crystal, space group, system, functional, remark, V/N [Å^3/atom], experiment
Ba₃B₂As₄, "P2₁2₁2₁, no. 19", under an applied pressure of 6 GPa, DFT-PBEsol, -, 25, -
PbCd₂S₃, "Cc, no. 9", ordered P1 structure, RPBE, -, 30, -
SnSi7, P3m1, -, DFT-PBEsol, -, 22, -
CoNiGe₂, "Pmc2₁, no. 26", (100)-plane biaxial strain: -1%, DFT-PBE, -, 13, -
Zr₃Ge₃N₈, "R3, no. 146", (0001)-plane biaxial strain: -2%, PET-MAD-S 1.6 (machine-learned potential), -, 12, -
Ni₂Cu, "I4/mmm, no. 139", (001)-plane biaxial strain: +2%, DFT-PBEsol, -, 11, -
PtNi₃GeSi₃, "Pm, no. 6", (001)-plane biaxial strain: +0.5%, PET-OMat-S (machine-learned potential), -, 13, -
Ba2ZrSnO6, P4/mmm, -2% uniaxial strain along [001], rigid-ion Morse (force field), -, 14, -
Ba2TiSnSe6, P4/mmm, -, DFT-PBEsol, -, 27, -
copper aluminum oxide (CuAlO₂), "I4̄2d, no. 122", -, DFT-PBEsol, -, 11, CuAlO2 (R-3m): volume 10.04 Å³/atom (diffraction)
cubic barium titanate, "Pm3̄m, no. 221", uniaxially strained by -3.6% along [110], DFT (LDA), -, 12, unstrained BaTiO3 (Pm-3m): volume 12.86 Å³/atom (diffraction)
Zr₃HfO₈, "Pmmm, no. 47", -, DFT-r2SCAN, -, 11, -
Ag5CdSn2, Pmm2, -, DFT-PBEsol, -, 19, -
SiBr3, C2/m, -, rev-vdW-DF2, -, 33, "volume 33.76 Å³/atom (173 K, diffraction)"
Nb₄AsP₃, "C2, no. 5", uniaxially strained by -1.2% along [010], PET-OMat-S (machine-learned potential), -, 17, -
SnSiO₃, "R32, no. 155", -, DFT-PBE, -, 12, -
MgCdHgSe₃, "P3m1, no. 156", -, DFT (LDA), -, 27, -
Sn2SSe, R-3m, -, DFT-PBE, -, 26, -
Mn₂IrPd, "C2/m, no. 12", (001)-plane biaxial strain: +1%, MACE-MPA-0 (machine-learned potential), -, 15, -
NbW₂Mo₃, "C2/m, no. 12", (010)-plane biaxial strain: +0.8%, DFT-PBEsol, -, 16, -
Pd₃Ir₂NiSi₃, "Pm, no. 6", -, DFT-PBEsol, -, 13, -
Au2AgSn, P-6m2, +1.6% biaxial strain in the (0001) plane, DFT-PBEsol, -, 22, -
NbCr2RuCN, Pm, +1% biaxial strain in the (001) plane, SevenNet-0 (machine-learned potential), doubtful: it relaxed to a cell whose proportions differ from the given one's by over 8%, 11, -
L12 Fe3Ga, Pm-3m, -, revTPSS, -, 12, volume 12.45 Å³/atom (diffraction)